Computed values

DFT-r2SCAN gives Ni₃Si₂ (space group Pnma, orthorhombic) a ΔHf of -0.47 eV atom⁻¹. As measured, Ni3Si2 (Cmc21) has a formation enthalpy of -228 kJ/mol (thermochemical value of Oelsen and Samson-Himmelstjerna).
r2SCAN+rVV10 gives Cs₁₂Ag₅BiCuV₅Te₂₄ (space group P1, triclinic) a compression modulus of 15 GPa.
r2SCAN+rVV10 gives Sc₂BiSb (space group R-3m, rhombohedral) a crystallographic density Dx of 6.73 g cm⁻³, an energy relative to the most stable decomposition products of 7 meV atom⁻¹, a crystal binding energy relative to isolated atoms of 4.44 eV atom⁻¹ and a N(EF) of 0.15 per eV per atom.
r2SCAN+rVV10 gives a (11-20) slab of Pt₂SbP₇F₂₄ (space group R3m, rhombohedral) an ionisation energy of 7.04 eV.
r2SCAN+rVV10 predicts that Ba₃GeI₂ (space group C2/m, monoclinic) has a crystallographic density Dx of 4.70 g cm⁻³, an energy relative to the most stable decomposition products of -38 meV atom⁻¹ and a crystal binding energy relative to isolated atoms of 3.71 eV atom⁻¹.
rev-vdW-DF2 gives Nb₃MoTe₂ (space group P4mm, tetragonal) a ΔHf of -0.22 eV atom⁻¹.
r2SCAN+rVV10 predicts that a (20-1) slab of Na₂CuVSe₄ (space group C2, monoclinic) has an ionisation energy of 4.90 eV.
DFT-r2SCAN gives a (110) slab of Mn₃Co₂₀B₆ (space group Fm-3m, cubic) an E_surf of 2.50 J m-2.